Calculated properties

At the GGA-PBEsol level, InSmTe2 in R-3m, No. 166 shows a formation energy from the elements of -0.9 eV atom⁻¹.
At the r²SCAN level, GaN4ScY2 in Fmmm, No. 69 shows a formation energy from the elements of -1.5 eV atom⁻¹.
According to RPA@PBEsol, Heusler Co2MnGa in Fm-3m (remark: doubtful: it includes the strain energy of another functional's geometry) has a formation energy from the elements of -0.2 eV atom⁻¹. Measurements on it find a formation enthalpy of -120 kJ/mol (powder, 298 K, high-temperature direct synthesis calorimetry).
At the PET-OMat-S (machine-learned potential) level, Mn5Mo2 in I4/mmm, No. 139 shows a formation energy from the elements of 0.1 eV atom⁻¹.
At the GGA-PBEsol level, CrFe2Si3 in Cmmm, No. 65 shows a formation energy from the elements of -0.3 eV atom⁻¹.
According to GGA-PBEsol, AuCuIn8Ni2 in P422, No. 89 has a formation energy from the elements of -0.1 eV atom⁻¹.
At the r²SCAN level, AgAsNP in P1, No. 1 shows a formation energy from the elements of 0.1 eV atom⁻¹.
According to LDA, MgSr in Pm-3m, No. 221 has a formation energy from the elements of -0.1 eV atom⁻¹.
According to HSE, Ag4Au in I4/mmm, No. 139 has a formation energy from the elements of 0.0 eV atom⁻¹.
At the r²SCAN level, GaPtS8W4 in F-43m, No. 216 shows a formation energy from the elements of -0.6 eV atom⁻¹.
At the rev-vdW-DF2 level, Br6Pb2Sr in R-3m, No. 166 (remark: doubtful: it includes the strain energy of another functional's geometry) shows a formation energy from the elements of -1.5 eV atom⁻¹.
According to r²SCAN, NaBiHf2O6 in C2/m has a formation energy from the elements of -2.7 eV atom⁻¹.
At the WC level, PbSe3Sn3Te in Amm2, No. 38 (remark: doubtful: it includes the strain energy of another functional's geometry) shows a formation energy from the elements of -0.4 eV atom⁻¹.
According to OFR2, Fe2PtTi3 in P4/mmm, No. 123 has a formation energy from the elements of -0.6 eV atom⁻¹.
According to r2SCAN+D3(BJ), AlAs2In3Sb2 in P3m1, No. 156 (remark: doubtful: it includes the strain energy of another functional's geometry) has a formation energy from the elements of -0.3 eV atom⁻¹.
According to LDA, C4CoN4Se4Zn in I-4, No. 82 (remark: doubtful: it includes the strain energy of another functional's geometry) has a formation energy from the elements of 0.3 eV atom⁻¹.
According to RPA@r2SCAN, Ca3SeTe2 in P-3m1, No. 164 has a formation energy from the elements of -2.0 eV atom⁻¹.
At the rev-vdW-DF2 level, SSeSn in Pmn2_1, No. 31 shows a formation energy from the elements of -0.4 eV atom⁻¹.
At the MS0 level, Ba6MoW3O18 in R3 (remark: doubtful: it includes the strain energy of another functional's geometry) shows a formation energy from the elements of -2.8 eV atom⁻¹.
At the LDA level, MnIr2Al in P4/mmm shows a formation energy from the elements of -0.5 eV atom⁻¹.
According to vdW-DF-cx, CdS4Te2Zn5 in R3, No. 146 has a formation energy from the elements of -0.7 eV atom⁻¹.
At the HSE level, BaO7Ti2Zr in C2, No. 5 shows a formation energy from the elements of -3.3 eV atom⁻¹.
At the SCAN level, Cd4SSe2Te in P1, No. 1 (80% unlike-species pairs, P1 ordering) (remark: doubtful: it includes the strain energy of another functional's geometry) shows a formation energy from the elements of -0.6 eV atom⁻¹.
At the SevenNet-0 (machine-learned potential) level, CuPd2Pt2 in Cmcm, No. 63 shows a formation energy from the elements of -0.1 eV atom⁻¹.
At the r2SCAN+rVV10 level, Pt5Ni4Co in P4/mmm (remark: doubtful: it includes the strain energy of another functional's geometry) shows a formation energy from the elements of -0.1 eV atom⁻¹.
According to GGA-PBEsol, URhGa in P-62m has a formation energy from the elements of -0.5 eV atom⁻¹.
According to optB88-vdW, B7P4Sb3 in R3m has a formation energy from the elements of 0.0 eV atom⁻¹.
At the r2SCAN+rVV10 level, Cu5O8 in F-43m, No. 216 (remark: doubtful) shows a formation energy from the elements of -0.5 eV atom⁻¹.
According to PET-MAD-S 1.6 (machine-learned potential), FMg2N in Fd-3m, No. 227 has a formation energy from the elements of -2.0 eV atom⁻¹.
According to HSE, AuCu2GaS4 in Ama2, No. 40 (remark: doubtful: it includes the strain energy of another functional's geometry) has a formation energy from the elements of -0.3 eV atom⁻¹.
According to HSE, As4In5P in I4/mmm, No. 139 (remark: doubtful: it includes the strain energy of another functional's geometry) has a formation energy from the elements of -0.1 eV atom⁻¹.
At the GGA-PBEsol level, CV in Cmcm, No. 63 shows a formation energy from the elements of -0.1 eV atom⁻¹. When CV (cubic face-centered, Fm-3m) is measured, the formation enthalpy is -0.523 eV/atom.